Calculated properties

Crystal & Space group & Case & Method & Volume [Å3/atom] & measured \\
\hline
BaCaLa2Ir & P4/mmm, no. 123 & - & DFT-r2SCAN & 39 & - \\
Ag2Al2Se2TeS & P1 & at 4 GPa & MACE-MPA-0 (machine-learned potential) & 24 & - \\
Cd2Sc3InO8 & R-3m & - & SevenNet-0 (machine-learned potential) & 14 & - \\
Ti3MoIr2 & Cmmm, no. 65 & - & DFT-HSE06 & 15 & - \\
lanthanum sesquisulfide & C2/m, no. 12 & - & DFT-PBEsol & 31 & La2S3 (Pnma): volume = 25.78 Å³/atom (diffraction) \\
V2AlC MAX phase & P63/mmc & +3% uniaxial strain along [1-100] & optB88-vdW & 12 & - \\
MgTlAsCl6 & P312, no. 149 & - & rMS-RPBEl & 32 & - \\
Zn2Sn2As3Sb & C2, no. 5 & ε_biax = -2.4% in the (001) plane & DFT-PBEsol & 26 & - \\
ScLiSe2 & R3m, no. 160 & - & DFT-PBEsol & 22 & - \\
TaNbCu3Al3 & P4mm, no. 99 & - & AM05 & 14 & - \\
TaAl2W3 & P4/mmm, no. 123 & - & PET-OMat-S (machine-learned potential) & 16 & - \\
Cu2Bi2O2SSe & P4mm, no. 99 & under uniaxial strain of -1.2% in the [001] direction & MACE-MPA-0+D3(BJ) (machine-learned potential) & 16 & - \\
Zn3Al3Sb2AsSe3 & Cm, no. 8 & - & DFT-r2SCAN & 25 & - \\
Li6Au2IBr3 & C2, no. 5 & - & DFT-PBEsol & 20 & - \\
SrAgLiGe2 & I-4m2, no. 119 & - & DFT-r2SCAN & 21 & - \\
In2ZnGeN4 & Pm, no. 6 & - & SCAN+rVV10 & 13 & - \\